First-principles data

C3H7NO2 (space group P-1), at 2 GPa
functional: PET-OMAD-S+D3(BJ) (machine-learned potential)
cell volume per atom: 8 Å³ per atom
lab value: C3H7NO2 (P-1) at ambient pressure: volume 9.91 Å³/atom (diffraction)

MnHgF$_{2}$ (space group C2/m, No. 12), +2% biaxial strain parallel to (001)
functional: r2SCAN
maximum spin magnetic moment on a single atom: 4.615 μB

Mg$_{4}$CoPd$_{2}$Ag (space group R-3m, No. 166)
functional: PET-OMat-S (machine-learned potential)
remark: not the ground state
bulk elastic modulus: 79 GPa

Li2TiF6 (space group P42/mnm), at 3 GPa
functional: SOGGA
calculated minimum direct energy gap: 4.563 eV

Y4Pt3Ga (space group Pmm2), -1% biaxial strain in the (001) plane
functional: PBEsol
cell volume per atom: 22 Å³ per atom

RuZr$_{5}$N$_{5}$ (space group C2/m, No. 12)
functional: PET-OMAD-S (machine-learned potential)
bulk elastic modulus: 216 GPa

D024 TiPt$_{3}$ (space group P6$_{3}$/mmc, No. 194), +2% biaxial strain parallel to (0001)
functional: MEAM (force field)
cell volume per atom: 16 Å³ per atom
lab value: unstrained TiPt3 (P-3m1): volume 14.61 Å³/atom (diffraction)

MoPt3NiSi7 (space group Pmm2)
functional: PET-OMat-S (machine-learned potential)
bulk elastic modulus: 152 GPa